DFT results

Formula	Symmetry	System	Theory	Result	measured
Ba₂CuO₃	Immm	ruthenium incorporated on the copper sublattice (Ru(Cu)), 1 out of 5	r2SCAN	substitutional energy -0.4 eV	-
TiSn₂Pt₂Se₁₀	C2/m	nanosheet, 1 monolayer	rev-vdW-DF2	theoretical band gap Eg 0.2 eV	-
Sn₂GeSe₃	P3m1	(11-20) surface, 8.2 Å thick	HSE06	theoretical band gap Eg 1.3 eV	-
YbRu₂Si₂	-	slab cut parallel to the (100) plane, ca. 8 Å thick	TM	DOS within ~0.2 eV of EF 0.544 states/eV per atom	-
GeAs₂	C2/m	-	OFR2	theoretical band gap Eg 0.0 eV	GeAs2 (orthorhombic GeAs2 type, Pbam): band gap = 1.06 eV
ZrIrIn₅	P4/mmm	-	HSE12s	DOS within ~0.4 eV of EF 0.353 states/eV per atom	-
Pd₃Ag₂S	P4₁32	-	PET-OMAD-S (machine-learned potential)	volume per atom 16 Å^3/atom	-
CaPtGa₂	Cmcm	(010) surface, 10.1 Å thick	WC	DOS within ~0.2 eV of EF 0.483 states/eV per atom	-
gamma′-GaSe	R-3m	nanosheet, 2L	HSE06+D3	theoretical band gap Eg 2.4 eV	GaSe (single tetralayer (Se-Ga-Ga-Se), P-6m2): optical gap = 3.3 eV (monolayer, cathodoluminescence)
Y₂SSeH₂	P-3m1	(11-20) surface, 3.8 Å thick	SG4	theoretical Eg (direct) 1.346 eV	-
Ti₅In₂Bi	I4/mmm	(100) surface, 8.4 Å thick	LDA	electron work function 4.2 eV	-
RbK₂PtO₄	I-4m2	-	r2SCAN	E_f -1.1 eV/atom	-